Simulation summary

According to DFT (r2SCAN), tetragonal RuSrBa<sub>2</sub>Se<sub>6</sub> in I4/m has a volume per atom of 29.0 Å³ per atom. At the EAM (force field) level, hexagonal Cu<sub>2</sub>Ti in P6/mmm shows a volume per atom of 14.0 Å³ per atom. At the PET-OMAD-S (machine-learned potential) level, monoclinic Ni<sub>2</sub>CuPt<sub>3</sub>Nb<sub>6</sub> in C2/m (at 10 GPa) shows a volume per atom of 14.3 Å³ per atom. At the PET-OMat-S (machine-learned potential) level, monoclinic Sn<sub>2</sub>CoFeSi<sub>2</sub> in C2 shows a volume per atom of 15.4 Å³ per atom. At the DFT (PBEsol) level, orthorhombic Ir<sub>5</sub>Ru in Cmmm (biaxially strained by +2% in the (001) plane) shows a volume per atom of 14.3 Å³ per atom. At the EAM (force field) level, cubic Na in Im-3m (biaxially strained by -0.75% in the (111) plane) shows a volume per atom of 39.1 Å³ per atom. Experiment gives unstrained Na (Im-3m) a volume of 39.49 Å³/atom (293 K, diffraction). According to DFT (PBEsol), tetragonal Cu<sub>4</sub>Ti<sub>3</sub> in I4/mmm (ε_[001] = +0.5%, uniaxial) has a volume per atom of 13.5 Å³ per atom. In the lab, unstrained Cu4Ti3 (I4/mmm) shows a volume of 13.86 Å³/atom (diffraction). According to PET-MAD-S 1.6+D3(BJ) (machine-learned potential), Te4Sb3AsI4 in Cm has a volume per atom of 36.0 Å³ per atom. At the DFT (PBEsol) level, cubic InSc<sub>3</sub>N<sub>4</sub> in Pm-3m shows a volume per atom of 11.5 Å³ per atom. According to MACE-MPA-0 (machine-learned potential), tetragonal SnSiO<sub>4</sub> in I-4 has a volume per atom of 18.6 Å³ per atom. According to HSE12s+SOC, orthorhombic ZnCoHf in Cmcm has a volume per atom of 15.5 Å³ per atom. According to PET-OMat-S (machine-learned potential), orthorhombic Fe<sub>2</sub>Mn in Cmcm has a volume per atom of 10.2 Å³ per atom. At the SOGGA11 level, ScTiS in P4/nmm shows a volume per atom of 18.4 Å³ per atom. According to HSEsol, trigonal SnIn<sub>2</sub>Rh<sub>2</sub> in P-3m1 (biaxially strained by +3% in the (0001) plane) has a volume per atom of 19.2 Å³ per atom. At the rev-vdW-DF2 level, In2GaAsSb2 in P3m1 shows a volume per atom of 32.2 Å³ per atom. According to DFT (PBEsol), trigonal ZrAl<sub>2</sub>BaO<sub>6</sub> in P-3m1 has a volume per atom of 12.7 Å³ per atom.